Computed values

zinc-blende ZnTe, substitutional indium impurity at the zinc site (In(Zn)), on 1 of 16 sublattice sites / vdW-DF-cx / computed widest gap near the Fermi level: 1.199 eV / computed gap between filled and empty levels: 0.000 eV; vs experimental value: undoped ZnTe (zinc blende, F-43m): band gap 2.25 eV
CdHgZnTe3 in P3m1, neutral missing cadmium atom (v(Cd)), 24-atom host supercell / DFT-PBE / computed widest gap near the Fermi level: 0.298 eV / computed gap between filled and empty levels: 0.000 eV
MgLu2S4 in I4_1/amd, substitutional silver impurity at the magnesium site (Ag(Mg)), on 1 of 4 sublattice sites / DFT-PBE / computed widest gap near the Fermi level: 1.608 eV / computed gap between filled and empty levels: 0.000 eV
antimony selenoiodide in Pnma / HSE06@PBE / computed widest gap near the Fermi level: 1.956 eV / computed gap between filled and empty levels: 1.956 eV; vs experimental value: band gap 1.7 eV
potassium telluride in Immm, substitutional antimony impurity at the tellurium site (Sb(Te)), +1% (110) epitaxial strain, dopant fraction 1/8 / vdW-DF-cx / computed widest gap near the Fermi level: 1.258 eV / computed gap between filled and empty levels: 0.000 eV
HfSSe in P2/m, P substituting for Se, 1 in 8 / DFT-PBE / computed widest gap near the Fermi level: 0.411 eV / computed gap between filled and empty levels: 0.000 eV
K2AgBi in Cmcm, substitutional germanium impurity at the bismuth site (Ge(Bi)), dopant: Ge, 25% / DFT-HSE06 / computed widest gap near the Fermi level: 0.663 eV / computed gap between filled and empty levels: 0.663 eV / net spin moment of the cell: 1 μB / largest spin moment on one atom: 0.252 μB
Be2ZnCdO4 in Pm / PBE0@PBE / computed widest gap near the Fermi level: 3.776 eV / computed gap between filled and empty levels: 3.776 eV
lead molybdate in C2/c / HSE06@PBE / computed widest gap near the Fermi level: 3.872 eV / computed gap between filled and empty levels: 3.872 eV
bismuth niobate in Pnna / DFT-HSE06 / computed widest gap near the Fermi level: 4.384 eV / computed gap between filled and empty levels: 4.384 eV; vs experimental value: band gap 3.08 eV (powder, diffuse reflectance)
ordered In0.5Ga0.5S0.5Se0.5 in R3m, substitutional zinc impurity at the indium site (Zn(In)), on 1 of 7 sublattice sites / DFT (LDA) / computed widest gap near the Fermi level: 0.355 eV / computed gap between filled and empty levels: 0.000 eV
ordered Sc0.5In0.125Al0.25Ga0.125N in P2/m, substitutional zinc impurity at the aluminum site (Zn(Al)), on 1 of 4 sublattice sites / PW91 / computed widest gap near the Fermi level: 0.931 eV / computed gap between filled and empty levels: 0.000 eV
In2GaAsP2 in Cc / DFT-r2SCAN / computed widest gap near the Fermi level: 0.969 eV / computed gap between filled and empty levels: 0.969 eV
ordered Mg0.5Zn0.5O in P-4m2 / WC / computed widest gap near the Fermi level: 1.773 eV / computed gap between filled and empty levels: 1.773 eV; vs experimental value: Mg0.5Zn0.5O (alloy, P63mc): band gap 4.5 eV (film)
ordered Ga0.5Al0.5N in P3m1, neutral antisite aluminum on the gallium sublattice (Al(Ga)), 36-atom host supercell / HSE06@PBE / computed widest gap near the Fermi level: 4.343 eV / computed gap between filled and empty levels: 4.343 eV
Cd6ZnS7 in R3, neutral missing cadmium atom (v(Cd)) (site 2 of 2), 28-atom host supercell / PBEsol0 (remark: doubtful: the cells may be in different spin or electronic states, so their differences needn't come from the stated change) / computed widest gap near the Fermi level: 1.826 eV / computed gap between filled and empty levels: 0.863 eV / net spin moment of the cell: 2 μB / largest spin moment on one atom: 0.198 μB
BaSrIn2O5 in Cc, substitutional lead impurity at the barium site (Pb(Ba)), on 1 of 4 sublattice sites / DFT-HSE06 / computed widest gap near the Fermi level: 2.494 eV / computed gap between filled and empty levels: 2.494 eV
ScBiO2S in P-6m2 / DFT (LDA) / computed widest gap near the Fermi level: 1.653 eV / computed gap between filled and empty levels: 1.653 eV
Sc2InGaN4 in P21/m, Cd substituting for Ga, 1 in 4 / DFT-HSE06 / computed widest gap near the Fermi level: 1.679 eV / computed gap between filled and empty levels: 0.000 eV / net spin moment of the cell: 1 μB / largest spin moment on one atom: 0.216 μB
BAl$_{3}$P$_{2}$As$_{2}$ in #156, Zn-for-B substitution, 1 out of 4 / TPSS / computed widest gap near the Fermi level: 0.469 eV / computed gap between filled and empty levels: 0.000 eV
WTeO6 in R-3, substitutional tantalum impurity at the tellurium site (Ta(Te)), biaxially strained by +1% in the ordered crystal's own (0001) plane, 1 out of 4 / DFT-PBE (remark: doubtful: the moment doesn't fit the electron count, so bands are partly filled on this k-mesh) / computed widest gap near the Fermi level: 1.529 eV / computed gap between filled and empty levels: 0.000 eV
ordered GaAs0.75P0.25 in Cm, neutral missing gallium atom (v(Ga)) (site 2 of 4), 32-atom host supercell / DFT-PBEsol / computed widest gap near the Fermi level: 0.469 eV / computed gap between filled and empty levels: 0.000 eV; vs experimental value: GaAs0.75P0.25 (alloy, F-43m): band gap 1.72 eV (film, photoluminescence)
GeSi2 in P1, substitutional indium impurity at the germanium site (In(Ge)) (site 4 of 4), on 1 of 12 sublattice sites / DFT-PBEsol / computed widest gap near the Fermi level: 0.274 eV / computed gap between filled and empty levels: 0.000 eV
hexagonal lithium iodide, substitutional sulfur impurity at the iodine site (S(I)), on 1 of 18 sublattice sites / DFT-PBE / computed widest gap near the Fermi level: 4.101 eV / computed gap between filled and empty levels: 0.247 eV; vs experimental value: LiI (P63mc): optical gap 6.12 eV (film, exciton spectrum)